{"compound": "ordered Mg0.25Cd0.5Hg0.25Te", "space_group": "No. 156", "method": "DFT (LDA)", "average volume per atom [Å^3/atom]": 32.7}
{"compound": "P2SSe2", "space_group": "No. 166", "method": "rVV10", "average volume per atom [Å^3/atom]": 20.9}
{"compound": "tetragonal perovskite potassium niobate", "method": "DFT (r2SCAN)", "average volume per atom [Å^3/atom]": 13.0, "expt.": "volume 12.98 Å³/atom (diffraction)"}
{"compound": "intermetallic BaAu2Ga2", "space_group": "No. 139", "system": "+0.75% uniaxial strain along [001]", "method": "hybrid DFT (HSE06)", "average volume per atom [Å^3/atom]": 23.6}
{"compound": "barium scandium bismuth oxide Ba2ScBiO6", "space_group": "No. 148", "method": "DFT (r2SCAN)", "remark": "doubtful", "average volume per atom [Å^3/atom]": 14.7}
{"compound": "Hf6CNO", "space_group": "No. 149", "system": "-1.5% uniaxial strain along [1-100]", "method": "PET-OMAD-S (machine-learned potential)", "average volume per atom [Å^3/atom]": 15.0}
{"compound": "strontium gallium aluminum telluride SrGaAlTe4", "space_group": "No. 125", "method": "DFT (r2SCAN)", "average volume per atom [Å^3/atom]": 33.6}
{"compound": "cesium niobate", "space_group": "No. 99", "method": "TPSSh", "average volume per atom [Å^3/atom]": 18.2, "expt.": "CsNbO3 (P21/c): volume 18.67 Å³/atom (diffraction)"}
{"compound": "rhombohedral lanthanum aluminate", "space_group": "No. 167", "system": "-4.5% biaxial strain in the (0001) plane", "method": "DFT-PBEsol", "average volume per atom [Å^3/atom]": 10.1, "expt.": "unstrained LaAlO3 (R-3c): volume 10.85 Å³/atom (diffraction)"}
{"compound": "ReWTeSe3", "space_group": "No. 31", "method": "rVV10", "average volume per atom [Å^3/atom]": 22.6}
{"compound": "K2CdGeSe4", "space_group": "I-4", "method": "DFT (r2SCAN)", "average volume per atom [Å^3/atom]": 30.8}
{"compound": "Hf5Pt3", "space_group": "P-4m2", "method": "r2SCAN-L", "average volume per atom [Å^3/atom]": 18.7}